Q: What does GFN1-xTB (tight binding) give for hexagonal-diamond Ge in P63/mmc (started as lonsdaleite)?
A: The E − E(diamond structure) is 8.27 meV/atom.

Q: What does r²SCAN give for GeSi8C in R3m, rhombohedral (+0.5% equibiaxial strain in (10-10))?
A: The cell length c is 46.16 Å, the crystallographic density Dx is 2.768 g/cm3, the nearest-neighbor distance averaged over all atoms is 2.226 Å, the shortest Si–X distance (X in the first shell) is 1.916 Å, the distance from silicon to the furthest atom in its first coordination sphere is 2.400 Å and the relative change in the (10-10) interplanar spacing is -0.300 %.

Q: What does AM05 give for Mo4W5 in P-3m1 (+4.5% shear strain between [1-100] and [0001])?
A: The density of electronic states g(E) within roughly 0.2 eV on either side of the Fermi level is 0.520 states/eV per atom and the shear stress is 7.300 GPa.

Task: estimate the r²SCAN+D3(BJ)+SOC result for Ta2Ru in Fmmm.
Answer: density of electronic states g(E) within roughly 0.4 eV on either side of the Fermi level 0.767 states/eV per atom

Task: estimate the HSE result for SnPbSi2 in R3m, rhombohedral.
Answer: theoretical band gap 0.00 eV

Task: estimate the GGA-PBEsol result for K2LiSb in R3m, rhombohedral (remark: doubtful: two programs disagree under PBEsol).
Answer: mean atomic volume 32.2 Å^3/atom

Task: estimate the DD-r²SCANH result for cesium bromide in P63/mmc, hexagonal (starting from the wurtzite structure).
Answer: theoretical band gap 7.43 eV
When CsBr (Pm-3m) is measured, the band gap is 7.3 eV.

Q: What does HSE06+D3(BJ) give for 2H-niobium disulfide (-2.4% equibiaxial strain in (0001))?
A: The theoretical band gap is 0.00 eV.
Measurements on unstrained NbS2 (2H, P63/mmc) find a band gap of 0 eV (a metal, no gap).

Q: What does r²SCAN give for SrPbTi2O6 in Pmm2, orthorhombic?
A: The formation energy is -3.00 eV atom⁻¹.

Task: estimate the PET-OMat-S (machine-learned potential) result for ordered Zn0.5Cd0.5Se in P-4m2, tetragonal.
Answer: formation energy -0.65 eV atom⁻¹

Q: What does r²SCAN give for AgZn2I5 in P1 (at 4.5 GPa)?
A: The lowest zone-center optical phonon frequency (negative if imaginary) is 31.24 cm-1, the average electronic part of the relative permittivity is 5.313 and the directionally averaged long-wavelength refractive index is 2.305.

Q: What does GGA-PBEsol give for ordered YOCl0.5I0.5 in P4mm, tetragonal?
A: The lowest zone-center optical phonon frequency (negative if imaginary) is 67.26 cm-1, the average electronic part of the relative permittivity is 4.555, the average κL at 300 K is 3.114 W/(m·K), the 300 K lattice thermal conductivity (LTC) transverse to the c axis is 4.470 W/(m·K), the lattice thermal conductivity κL along c at 300 K is 0.404 W/(m·K) and the mean κ_lat of the monoisotopic crystal at T = 300 K is 3.122 W/(m·K).

Task: estimate the r²SCAN result for ZrHfNiSi3 in Amm2, orthorhombic.
Answer: lowest zone-center optical phonon frequency (negative if imaginary) 112.6 cm-1

Task: estimate the PBEsol+U+SOC result for VInSbF6 in P3, trigonal.
Answer: max. atomic spin moment ms 2.721 μ_B and largest magnitude of the atomic orbital moment μL 0.048 μ_B

Task: estimate the GGA-PBEsol result for LaCu3Al2 in P6/mmm (remark: doubtful).
Answer: density of electronic states g(E) within roughly 0.2 eV on either side of the Fermi level 0.445 states/eV per atom

Q: What does GGA-PBEsol give for CaMg3La2 in P4/mmm, tetragonal?
A: The density of electronic states g(E) within roughly 0.2 eV on either side of the Fermi level is 0.890 states/eV per atom, the modulus of rigidity (Hill average) is 18.79 GPa, the polycrystalline Young's modulus (Hill) is 47.13 GPa, the elastic tensor component C11 is 41.97 GPa, the elastic tensor component C12 is 30.61 GPa and the elastic tensor component C13 is 24.54 GPa.

Q: What does GGA-PBEsol give for Zn6S5Te in Cm, monoclinic (uniaxially strained by +2% along [010], zero transverse strain) (remark: without LO-TO splitting)?
A: The maximum zone-center phonon frequency (no LO-TO splitting) is 329 cm-1.

Q: What does MACE-MPA-0 (machine-learned potential) give for Sn3Pb5O12 in P1, triclinic?
A: The mean atomic volume is 15.6 Å^3/atom.

Q: What does PBEsol+DMFT give for AgIn2NiBiSb in C2, monoclinic?
A: The largest long-lived d-shell local moment in the paramagnetic state is 0.062 μ_B, the instantaneous d-shell moment (maximum over sites) is 0.966 μ_B and the mass enhancement m*/m is 1.143.

Task: estimate the GGA-PBEsol result for BaGa3In in Fmm2.
Answer: mean atomic volume 23.7 Å^3/atom

Q: What does r²SCAN+D3(BJ) give for ordered AlSe0.5S0.5 in P2/m, monoclinic?
A: The formation energy is -0.93 eV atom⁻¹.

Q: What does DD-r²SCANH give for ThSe2Cl2 in C2/m, monoclinic (-3% equibiaxial strain in (001))?
A: The theoretical band gap is 2.65 eV.

Task: estimate the r²SCAN result for CuMn2SnO6 in R3, rhombohedral.
Answer: lowest zone-center optical phonon frequency (negative if imaginary) -753.2 cm-1

Task: estimate the r²SCAN result for GaAlBP3 in C2221.
Answer: mean atomic volume 17.1 Å^3/atom